{"formula": "LiFe2Mo3N6", "sg": "No. 63", "xc": "PBEsol", "largest site-resolved magnetic moment [μB]": 3.13, "μ_0M_s [T]": 0.00, "magnitude of the spin polarisation of the Fermi-level density of states [%]": 0.00, "energy of the lowest non-ferromagnetic order relative to the ferromagnetic state [meV per magnetic atom]": -110}
{"formula": "Mn3Zn", "sg": "No. 123", "xc": "r2SCAN", "largest site-resolved magnetic moment [μB]": 3.81, "μ_0M_s [T]": 0.78, "magnitude of the spin polarisation of the Fermi-level density of states [%]": 34, "energy of the lowest non-ferromagnetic order relative to the ferromagnetic state [meV per magnetic atom]": -115}
{"formula": "SbB2CO6", "sg": "No. 1", "xc": "r2SCAN+rVV10", "largest site-resolved magnetic moment [μB]": 0.13, "μ_0M_s [T]": 0.00, "energy of the lowest non-ferromagnetic order relative to the ferromagnetic state [meV per magnetic atom]": 53}
{"formula": "Fe3CoB2", "sg": "No. 65", "xc": "revTPSS", "largest site-resolved magnetic moment [μB]": 1.96, "μ_0M_s [T]": 1.54, "magnitude of the spin polarisation of the Fermi-level density of states [%]": 14, "energy of the lowest non-ferromagnetic order relative to the ferromagnetic state [meV per magnetic atom]": 54}
{"formula": "iron dibromide", "sg": "No. 58", "xc": "HSE06+D3", "largest site-resolved magnetic moment [μB]": 3.60, "μ_0M_s [T]": 0.00, "energy of the lowest non-ferromagnetic order relative to the ferromagnetic state [meV per magnetic atom]": -45, "experiment": "FeBr2 (P-3m1): saturation moment per atom 1.416 μB (in a saturating field, 4.2 K, magnetization above the metamagnetic transition at 3.15 T); FeBr2 (hexagonal, P-3m1): ordered moment 4.4 μB (for Fe, neutron diffraction)"}
{"formula": "V2SiO4", "sg": "No. 227", "xc": "r2SCANh", "largest site-resolved magnetic moment [μB]": 2.13, "μ_0M_s [T]": 0.00, "energy of the lowest non-ferromagnetic order relative to the ferromagnetic state [meV per magnetic atom]": -385}
{"formula": "Lu2NiO4", "sg": "No. 55", "xc": "r2SCAN+U", "largest site-resolved magnetic moment [μB]": 1.68, "μ_0M_s [T]": 0.00, "energy of the lowest non-ferromagnetic order relative to the ferromagnetic state [meV per magnetic atom]": -2}
{"formula": "Li3Ni2RuO6", "sg": "C2", "xc": "r2SCAN+U", "largest site-resolved magnetic moment [μB]": 1.68, "μ_0M_s [T]": 0.00, "energy of the lowest non-ferromagnetic order relative to the ferromagnetic state [meV per magnetic atom]": -43}
{"formula": "FeRuO4", "sg": "No. 14", "xc": "r2SCAN", "largest site-resolved magnetic moment [μB]": 3.61, "μ_0M_s [T]": 0.00, "energy of the lowest non-ferromagnetic order relative to the ferromagnetic state [meV per magnetic atom]": -36.3}
{"formula": "Sc6Si", "sg": "No. 12", "xc": "r2SCAN", "largest site-resolved magnetic moment [μB]": 0.38, "μ_0M_s [T]": 0.00, "magnitude of the spin polarisation of the Fermi-level density of states [%]": 0.00, "energy of the lowest non-ferromagnetic order relative to the ferromagnetic state [meV per magnetic atom]": -8}
{"formula": "La2Cr2O5", "sg": "No. 84", "xc": "r2SCAN+U", "largest site-resolved magnetic moment [μB]": 2.84, "μ_0M_s [T]": 0.00, "energy of the lowest non-ferromagnetic order relative to the ferromagnetic state [meV per magnetic atom]": -201}
{"formula": "SrSc2IrO6", "sg": "R3", "xc": "r2SCAN", "remark": "the magnetic order is undecided", "largest site-resolved magnetic moment [μB]": 0.61, "μ_0M_s [T]": 0.10, "magnitude of the spin polarisation of the Fermi-level density of states [%]": 89, "energy of the lowest non-ferromagnetic order relative to the ferromagnetic state [meV per magnetic atom]": 0.0}
{"formula": "Co3Pd3GeSi2", "sg": "No. 189", "xc": "r2SCAN", "largest site-resolved magnetic moment [μB]": 1.41, "μ_0M_s [T]": 0.00, "magnitude of the spin polarisation of the Fermi-level density of states [%]": 0.00, "energy of the lowest non-ferromagnetic order relative to the ferromagnetic state [meV per magnetic atom]": -13}
{"formula": "Mo(N3)3", "sg": "Pm-3m", "xc": "r2SCAN", "largest site-resolved magnetic moment [μB]": 1.07, "μ_0M_s [T]": 0.00, "energy of the lowest non-ferromagnetic order relative to the ferromagnetic state [meV per magnetic atom]": -315}
{"formula": "NiMnO3", "sg": "No. 12", "xc": "r2SCAN", "largest site-resolved magnetic moment [μB]": 2.50, "μ_0M_s [T]": 0.25, "magnitude of the spin polarisation of the Fermi-level density of states [%]": 100, "energy of the lowest non-ferromagnetic order relative to the ferromagnetic state [meV per magnetic atom]": -88, "experiment": "NiMnO3 (R-3): ordered moment 2.2 μB (for Mn, neutron diffraction); NiMnO3 (ilmenite, R-3): saturation magnetisation 0.126 T (298 K)"}
{"formula": "V3In2Sn5", "sg": "No. 64", "xc": "r2SCAN", "largest site-resolved magnetic moment [μB]": 2.25, "μ_0M_s [T]": 0.00, "magnitude of the spin polarisation of the Fermi-level density of states [%]": 0.00}
{"formula": "GaV2O4", "sg": "No. 13", "xc": "r2SCAN+U", "largest site-resolved magnetic moment [μB]": 1.96, "μ_0M_s [T]": 0.00, "energy of the lowest non-ferromagnetic order relative to the ferromagnetic state [meV per magnetic atom]": -135}
{"formula": "Hf3Fe3GaGe2", "sg": "No. 189", "xc": "r2SCAN", "largest site-resolved magnetic moment [μB]": 2.34, "μ_0M_s [T]": 0.00, "magnitude of the spin polarisation of the Fermi-level density of states [%]": 0.00, "energy of the lowest non-ferromagnetic order relative to the ferromagnetic state [meV per magnetic atom]": -62}
{"formula": "Be2IrO4", "sg": "I-42d", "xc": "r2SCAN", "largest site-resolved magnetic moment [μB]": 1.28, "μ_0M_s [T]": 0.00, "energy of the lowest non-ferromagnetic order relative to the ferromagnetic state [meV per magnetic atom]": -14}
{"formula": "LaZrO2", "sg": "No. 13", "xc": "r2SCAN", "largest site-resolved magnetic moment [μB]": 0.04, "μ_0M_s [T]": 0.01, "magnitude of the spin polarisation of the Fermi-level density of states [%]": 8}
{"formula": "ZnCr2ZrSe6", "sg": "No. 74", "xc": "r2SCAN+rVV10", "largest site-resolved magnetic moment [μB]": 2.90, "μ_0M_s [T]": 0.16, "energy of the lowest non-ferromagnetic order relative to the ferromagnetic state [meV per magnetic atom]": -5}
{"formula": "CuZn9O10", "sg": "No. 1", "xc": "r2SCAN+U+rVV10", "remark": "the magnetic order is undecided", "largest site-resolved magnetic moment [μB]": 0.71, "μ_0M_s [T]": 0.05, "energy of the lowest non-ferromagnetic order relative to the ferromagnetic state [meV per magnetic atom]": 0.0}
{"formula": "CrMn2Pd", "sg": "No. 225", "xc": "r2SCAN", "largest site-resolved magnetic moment [μB]": 3.98, "μ_0M_s [T]": 0.95, "magnitude of the spin polarisation of the Fermi-level density of states [%]": 15, "energy of the lowest non-ferromagnetic order relative to the ferromagnetic state [meV per magnetic atom]": -450}
{"formula": "Zn2CoF6", "sg": "No. 136", "xc": "r2SCAN+U", "remark": "the magnetic order is undecided", "largest site-resolved magnetic moment [μB]": 2.64, "μ_0M_s [T]": 0.00, "energy of the lowest non-ferromagnetic order relative to the ferromagnetic state [meV per magnetic atom]": 0.0}
{"formula": "Mn3Ni24AlGe4", "sg": "Pm-3m", "xc": "r2SCAN", "largest site-resolved magnetic moment [μB]": 3.57, "μ_0M_s [T]": 0.67, "magnitude of the spin polarisation of the Fermi-level density of states [%]": 36, "energy of the lowest non-ferromagnetic order relative to the ferromagnetic state [meV per magnetic atom]": 153.4}
{"formula": "MgMo3O6", "sg": "No. 8", "xc": "r2SCAN", "largest site-resolved magnetic moment [μB]": 0.39, "μ_0M_s [T]": 0.00, "energy of the lowest non-ferromagnetic order relative to the ferromagnetic state [meV per magnetic atom]": -9}
{"formula": "MgNb2RuSe6", "sg": "No. 10", "xc": "r2SCAN+rVV10", "remark": "the magnetic order is undecided", "largest site-resolved magnetic moment [μB]": 0.18, "μ_0M_s [T]": 0.00, "magnitude of the spin polarisation of the Fermi-level density of states [%]": 0.00, "energy of the lowest non-ferromagnetic order relative to the ferromagnetic state [meV per magnetic atom]": -4}
{"formula": "Fe10O13(OH)4·4H2O", "sg": "No. 5", "xc": "r2SCAN+U", "largest site-resolved magnetic moment [μB]": 3.94, "μ_0M_s [T]": 0.00, "energy of the lowest non-ferromagnetic order relative to the ferromagnetic state [meV per magnetic atom]": -219}
{"formula": "CrVOI2", "sg": "No. 131", "xc": "r2SCAN", "remark": "the magnetic order is undecided", "largest site-resolved magnetic moment [μB]": 2.96, "μ_0M_s [T]": 0.10, "energy of the lowest non-ferromagnetic order relative to the ferromagnetic state [meV per magnetic atom]": -230}
{"formula": "NaSr2LaFe2Os2O12", "sg": "No. 123", "xc": "r2SCAN+U", "largest site-resolved magnetic moment [μB]": 3.85, "μ_0M_s [T]": 0.00, "energy of the lowest non-ferromagnetic order relative to the ferromagnetic state [meV per magnetic atom]": -229}
{"formula": "CaCu2(BO3)2", "sg": "No. 121", "xc": "r2SCAN+U", "largest site-resolved magnetic moment [μB]": 0.69, "μ_0M_s [T]": 0.00, "energy of the lowest non-ferromagnetic order relative to the ferromagnetic state [meV per magnetic atom]": -10.4}
{"formula": "CoPd2ZrO6", "sg": "P1", "xc": "r2SCAN", "largest site-resolved magnetic moment [μB]": 2.51, "μ_0M_s [T]": 0.00, "energy of the lowest non-ferromagnetic order relative to the ferromagnetic state [meV per magnetic atom]": -15}